{"formula": "Ag3Sn", "sg": "P-6m2", "xc": "LDA", "V/N [Å³/atom]": 18, "experiment": "Ag3Sn (Pmmn): volume 18.49 Å³/atom (diffraction)"}
{"formula": "ε-InSe", "sg": "P-6m2, no. 187", "case": "-2% biaxial strain in the (0001) plane", "xc": "PBE+D3(BJ)", "lowest zone-center optical phonon frequency (negative if imaginary) [cm-1]": 19.14}
{"formula": "SnGe2Si3N8", "sg": "Pm", "case": "+1% uniaxial strain along [001]", "xc": "PBE", "static ε_r": 10}
{"formula": "bismuth gallium sulfide BiGaS3", "sg": "R3c, no. 161", "xc": "PBEsol+D3", "computed minimum direct energy gap [eV]": 0.986}